First-principles data

Experiment gives SiO2 (P3221) at ambient pressure a volume of 12.56 Å³/atom (298 K, diffraction). SiO2 (I4/mmm) (at 6 GPa) was studied in PET-OMAD-S (machine-learned potential), where its volume equals 16.9 Å³ per atom. Within GGA-PBEsol, HfZrO4 (Pc) (+1.5% uniaxial strain along [001]) is found to have a volume of 11.6 Å³ per atom. Within PET-OMat-S (machine-learned potential), monoclinic YSc4N5 (C2/m) is found to have a volume of 12.2 Å³ per atom. Experiment gives GeTe (Fm-3m) a volume of 27.16 Å³/atom (diffraction). Within rSCAN, cubic GeTe (Fm-3m) is found to have a volume of 26.6 Å³ per atom. orthorhombic WMoGeSi3 (Amm2) ([001] axis strained uniaxially by -2.25%) was studied in PET-OMAD-S (machine-learned potential), where its volume equals 13.5 Å³ per atom. In2GaAlSb4 (P-4m2) was studied in GGA-PBE, where its volume equals 33.2 Å³ per atom. TaSnSe4 (P-6m2) was studied in PBE+D3(BJ), where its volume equals 22.8 Å³ per atom. In the lab, unstrained ZnS (4-layer polytype, P63mc) shows a volume of 19.81 Å³/atom (diffraction). Within DFT-LDA, 4H-ZnS (P63mc) (+3.6% biaxial strain in the (0001) plane) is found to have a volume of 19.9 Å³ per atom. Within GGA-PBEsol, hexagonal MgGa2SiO6 (P-6m2) (1.5 GPa) is found to have a volume of 9.9 Å³ per atom. orthorhombic Hf3SiO8 (Immm) (Immm-type ordering) was studied in GGA-PBE, where its volume equals 11.6 Å³ per atom. GeSi3C3Sn (Cm) was studied in GGA-PBEsol, where its volume equals 14.0 Å³ per atom. tetragonal Mn2CoNi2 (I4mm) was studied in MACE-MPA-0 (machine-learned potential), where its volume equals 11.0 Å³ per atom. Within SevenNet-0 (machine-learned potential), SrNbPS6 (P312) is found to have a volume of 24.2 Å³ per atom. rhombohedral Cu5S2Se2Te (R3m) was studied in GGA-PBE, where its volume equals 20.4 Å³ per atom. Within r²SCAN, MgZn2O3 (Imm2) (at 5 GPa) is found to have a volume of 11.5 Å³ per atom. tetragonal Cs2CdPbBr6 (P4/mmm) (ε_biax = -1.5% in the (100) plane) was studied in DFT-LDA, where its volume equals 34.3 Å³ per atom. trigonal YGaN2 (P3m1) (3 GPa) was studied in RPBE, where its volume equals 15.1 Å³ per atom. Within DFT-LDA, trigonal PbZnSeTe (P3m1) is found to have a volume of 30.4 Å³ per atom. monoclinic SnSi7C8 (Pm) (ε_biax = +1.5% in the (001) plane) was studied in PET-OMAD-S (machine-learned potential), where its volume equals 11.3 Å³ per atom. orthorhombic YCrAl3 (Pnma) was studied in GGA-PBE, where its volume equals 19.0 Å³ per atom. Within GGA-PBEsol, orthorhombic magnesium silicon nitride (ε_biax = +2.4% in the (010) plane) is found to have a volume of 11.0 Å³ per atom. trigonal TiPtSSe3 (P3m1) was studied in r2SCAN+D3(BJ), where its volume equals 21.3 Å³ per atom. hexagonal EuLuCl6 (P-6) was studied in GGA-PBEsol, where its volume equals 23.2 Å³ per atom. Within GGA-PBE, trigonal SnZn2Se2Te (P-3m1) is found to have a volume of 23.8 Å³ per atom.